Compound & Space group & System & Functional & Bulk modulus B [GPa] & experiment \\
\hline
MoGeC2 & R3m & - & PET-MAD-S 1.6 (machine-learned potential) & 182 & - \\
VZrTi2N2 & Amm2 & - & PET-OMAD-S (machine-learned potential) & 208 & - \\
pyrite FeS2 & Pa-3 & at 20 GPa & PET-OMAD-S (machine-learned potential) & 259 & FeS2 (pyrite, Pa-3) at ambient pressure: bulk modulus 142.7 GPa (single crystal, 298 K, adiabatic) \\
BeCdSSe & P3m1 & - & PBEsol & 63 & - \\
Al2BP3 & P3m1 & - & PBEsol & 98 & - \\
TiMoC & I41md & - & PBEsol & 210 & - \\
AlB2 & P6/mmm & - & PET-OMAD-S (machine-learned potential) & 185 & bulk modulus 170 GPa \\
BaS3 & P-421m & - & PET-OMAD-S (machine-learned potential) & 40 & - \\
α-magnesium hydride & P42/mnm & - & PBEsol & 52 & bulk modulus 45 GPa (TiO2 type) \\
MoTaCN & P4/mmm & - & PBEsol & 352 & - \\
L12 ZrAl3 & Pm-3m & - & PBEsol & 109 & - \\
KScO2 & R-3m & - & PBEsol & 107 & - \\
aluminum antimonide & - & - & PBEsol & 54 & bulk modulus 59.4 GPa (300 K) \\
ordered YAs0.75P0.25 & Pm-3m & - & LDA & 90 & - \\
Ta2WIr & P4/mmm & - & PBEsol & 278 & - \\
Heusler YPd2Pb & - & - & PET-OMAD-S (machine-learned potential) & 103 & - \\
Mg2NiAgSb2 & P-4m2 & - & PET-OMAD-S (machine-learned potential) & 72 & - \\
hcp yttrium & P63/mmc & at a pressure of 4 GPa & PBEsol & 53 & Y (P63/mmc) at ambient pressure: bulk modulus 41.2 GPa (298 K) \\
rock-salt scandium antimonide & - & at a pressure of 3 GPa & PBEsol & 84 & ScSb (Fm-3m) at ambient pressure: bulk modulus 58 GPa \\
scandium monoselenide & Fm-3m & using the ScS cell parameters & r2SCAN & 155 & - \\
Ga2AlP2Sb & I-4m2 & - & PET-OMAD-S (machine-learned potential) & 68 & - \\
MoB & P-6m2 & - & PBEsol & 275 & MoB (I41/amd): bulk modulus 311 GPa (powder, angle-dispersive X-ray diffraction in a diamond anvil cell) \\
ordered Cd0.5Hg0.5Te & R3m & - & PBEsol & 42 & - \\
BaPbSe2 & P4/mmm & - & PBEsol & 45 & - \\